DFT results

crystal & symmetry & system & method & remark & result & observed \\
\hline
FeB5Si4 & R3m & - & DFT-PBE & - & V/N 11 Å^3/atom & - \\
Ni4GeSn & P-6m2 & - & DFT-r2SCAN & - & D$_{calc}$ 9.343 g/cm³; average nearest-neighbor distance ⟨d$_{NN}$⟩ 2.420 Å; cell parameter a 4.127 Å; lattice parameter c 5.136 Å; average of the 11 shortest interatomic distances from the Sn site 2.602 Å & - \\
Ga2Al2SbAs3 & P-4m2 & - & GW (G0W0@PBEsol) & - & calculated electronic band gap 1.4 eV & - \\
tetragonal PbSiC$_2$ & I$\bar{4}$2d, tetragonal & - & PET-MAD-S 1.6 (machine-learned potential) & - & E$_f$ 0.6 eV/atom & - \\
monoclinic MgPbGe$_2$N$_4$ & Cm, monoclinic & P = 2 GPa & DFT-PBE & - & calculated electronic band gap 1.2 eV & - \\
trigonal InAl$_2$Sb$_3$ & P3m1, trigonal & - & SevenNet-l3i5 (machine-learned potential) & - & bulk modulus K 42 GPa & - \\
cubic Pt$_3$Au & Pm$\bar{3}$m, cubic & - & DFT-PBEsol & - & density of states within about 0.2 eV of the Fermi energy 1.044 states/eV per atom & - \\
Ga3P2Sb & P3m1 & - & DFT-r2SCAN & - & c$_{44}$ 40.96 GPa; Poisson's ratio ν$_H$ in the Hill approximation 0.234; empirically predicted hardness H$_V$ 7.040 GPa; v$_L$ (polycrystal) 5.323 km/s; transverse elastic wave velocity in the polycrystal 3.136 km/s; Debye temperature (elastic) 364.1 K & - \\
tetragonal TaRhCo$_2$ & P4/mmm, tetragonal & - & BLYP & doubtful: it includes the strain energy of another functional's geometry & E$_f$ -0.3 eV/atom & - \\
zinc-blende gallium monoarsenide & - & - & DFT-r2SCAN & - & V/N 23 Å^3/atom & volume = 22.59 Å³/atom (diffraction) \\
tetragonal V$_2$Ir$_3$Cu$_3$ & P$\bar{4}$m2, tetragonal & - & DFT-PBEsol & - & density of states within about 0.2 eV of the Fermi energy 0.923 states/eV per atom; spin polarization near the Fermi level 35.49 %; maximum local spin moment 0.806 μ_B & - \\
GeSe (germanium(II) selenide) & - & isolated sheet, in-plane ε$_{xx}$ = ε$_{yy}$ = +1% & DFT-PBEsol & - & EA 3.5 eV & - \\
tetragonal ScAlN$_2$ & P4/mmm, tetragonal & (100) in-plane biaxial strain of +1.5% & PET-MAD-S 1.6+D3(BJ) (machine-learned potential) & - & V/N 10 Å^3/atom & - \\
1T-hafnium(IV) selenide & P$\bar{3}$m1, trigonal & - & rev-vdW-DF2 & - & lowest zone-center optical phonon frequency (negative if imaginary) 94.63 cm-1 & - \\
Ruddlesden-Popper distrontium titanate & I4/mmm, tetragonal & uniaxial strain ∥ [100]: -1% & PET-OMat-S (machine-learned potential) & - & strain-induced change in total energy 0.933 meV/atom; uniaxial stress (+ tensile, − compressive) -2.148 GPa & - \\
wurtzite boron monophosphide & P6$_3$mc, hexagonal & (0001) in-plane biaxial strain of -1% & SCAN & - & V/N 11 Å^3/atom & unstrained BP (F-43m): volume = 11.77 Å³/atom (diffraction) \\